Computed values

When AlBPSb (P3m1) (at 12 GPa) is calculated with PBE0, the computed band gap is 1.70 eV.

When AlB2-type NbB2 (P6/mmm) (-1% biaxial strain in the (11-20) plane) is calculated with r2SCAN, the density of electronic states g(E) within roughly 0.2 eV on either side of the Fermi level is 0.324 states/eV per atom, the avg. Fermi velocity v_F is 8.555 10⁵ m/s, the direction-averaged Drude plasma frequency is 8.748 eV, the direction-averaged ρλ is 5.990 10⁻¹⁶ Ω m², the ΔE vs. the undeformed cell is 3.823 meV atom⁻¹ and the mean biaxial stress (tension positive) is -6.728 GPa.

When spinel Mg2GeO4 (+1.5% biaxial strain in the (001) plane) is calculated with AM05 (remark: doubtful), the harmonic mean of the directional hole effective masses is 0.899 m₀.

When zinc-blende BP (F-43m) (+2.4% uniaxial strain along [001], other dimensions held) is calculated with r2SCAN, the electron effective mass m* is 0.30 m₀. Experiment gives unstrained BP (zincblende, F-43m) an electron mass of 0.67 m_e (300 K).

When L12 Ni3Si is calculated with PET-MAD-S 1.6 (machine-learned potential) (remark: without LO-TO splitting), the highest phonon wavenumber at q = 0 (without LO–TO splitting) is 327 cm^-1.

When SiSn (P-6m2) (-0.8% biaxial strain in the (0001) plane) is calculated with TPSS, the ΔE vs. the undeformed cell is 1.593 meV atom⁻¹ and the mean biaxial stress (tension positive) is -1.166 GPa.

When Ca2Ge (Fm-3m) is calculated with LDA, the volume per atom is 28.7 Å^3/atom. Experiment gives Ca2Ge (P63mc) a volume of 31.39 Å³/atom (diffraction).

When Al2InSbAs2 (I-4m2) is calculated with PET-OMat-S+D3(BJ) (machine-learned potential), the bulk elastic modulus is 60 GPa.

We ran r2SCAN on Cu2La (P6/mmm) (at 5 GPa) and found that its density of electronic states g(E) within roughly 0.2 eV on either side of the Fermi level is 0.566 states/eV per atom, its avg. Fermi velocity v_F is 5.751 10⁵ m/s, its direction-averaged Drude plasma frequency is 5.464 eV, its ħω_p,ab is 5.862 eV, its Drude plasma frequency for light polarized along c is 4.565 eV and its direction-averaged ρλ is 10.80 10⁻¹⁶ Ω m².

We ran MACE-MPA-0 (machine-learned potential) on ZrN (Fm-3m) (on the lattice of ZrC) (remark: without LO-TO splitting) and found that its highest phonon wavenumber at q = 0 (without LO–TO splitting) is 351 cm^-1.

We ran PBEsol on OsSe2 (P4_2/mnm) and found that its density of electronic states g(E) within roughly 0.2 eV on either side of the Fermi level is 0.346 states/eV per atom.

We ran PBEsol on Nb2AlC MAX phase (P63/mmc) and found that its formation energy from the elements is -0.59 eV/atom.

We ran PBEsol on rock-salt ScN (+0.75% biaxial strain in the (001) plane) and found that its softest optical mode frequency at q = 0 (negative if unstable) is 278.0 cm^-1.

When MgO (at 4.5 GPa) is calculated with PBEsol, the electron effective mass m* is 0.35 m₀.

When MoWCSi (P3m1) is calculated with r2SCAN, the phonon contribution to the basal-plane electrical resistivity at room temperature is 31.82 μΩ cm, the c-axis resistivity due to electron-phonon scattering at room temperature is 14.94 μΩ cm, the total EPC strength λ is 0.339 and the mean free path of electrons at room temperature is 7.383 nm.

When AuCuSn2 (P-3m1) is calculated with LDA, the volume per atom is 19.7 Å^3/atom.

We ran HSE06@PBE on CuAu-type GaInP2 (+3% biaxial strain in the (001) plane, other dimensions held) and found that its computed minimum direct energy gap is 1.387 eV. As measured, unstrained Ga0.5In0.5P (alloy, F-43m) has a band gap of 1.9 eV (298 K, direct, random alloy (disordered Ga/In)).

When AgCuBr2 (P4/mmm) is calculated with PBEsol, the polycrystalline transverse sound velocity is 1.355 km/s and the Debye temperature Θ_D from the average sound velocity is 166.2 K.

We ran PET-OMat-S (machine-learned potential) on RuWN (P4/nmm) and found that its isotropic shear modulus μ (Hill approximation) is 139.2 GPa, its aggregate Young's modulus Y (VRH) is 365.5 GPa, its C11 is 628.8 GPa, its C12 is 216.1 GPa, its C13 is 197.8 GPa and its C33 is 473.8 GPa.

When AlIn2N3 (P-3m1) (+2.4% uniaxial strain along [0001]) is calculated with PBEsol, the length of lattice vector a is 3.134 Å, the c is 7.986 Å, the density is 7.299 g/cm^3, the mean nearest-neighbour distance is 2.211 Å, the smallest first-neighbour distance of nitrogen is 2.128 Å and the longest N–neighbour distance in the first coordination sphere is 2.327 Å.

We ran PBE on wurtzite ZnS (P63mc) (+0.75% biaxial strain in the (0001) plane) and found that its volume per atom is 20.4 Å^3/atom. When unstrained ZnS (P63mc) is measured, the volume is 19.81 Å³/atom (diffraction).

When MoNbTi2N4 (Cmmm) is calculated with r2SCAN, the computed band gap is 0.00 eV.

We ran PBEsol on lonsdaleite Si (+3% biaxial strain in the (0001) plane) and found that its polycrystalline transverse sound velocity is 5.135 km/s and its Debye temperature Θ_D from the average sound velocity is 610.9 K. In experiments on unstrained Si (Fd-3m), the transverse speed of sound is 5.84 km/s (approximate) and the Debye temperature is 640 K (bulk value).

We ran LDA on InScN2 (P-4m2) (+2% biaxial strain in the (001) plane) and found that its computed band gap is 1.38 eV.